DFT results

hexagonal NbNiS$_2$ (space group No. 186)
functional: r2SCAN
cell volume per atom: 15.7 Å³/atom

hexagonal AlPt$_3$Lu$_3$Si$_2$ (space group No. 189)
functional: PBE
cell volume per atom: 17.9 Å³/atom

cubic Ni$_7$Y$_{12}$ (space group No. 204)
functional: r2SCAN
cell volume per atom: 23.4 Å³/atom

TiO2 (space group Cmce)
functional: r2SCANh
cell volume per atom: 13.6 Å³/atom
observed: TiO2 (P42/mnm): volume 10.40 Å³/atom (diffraction)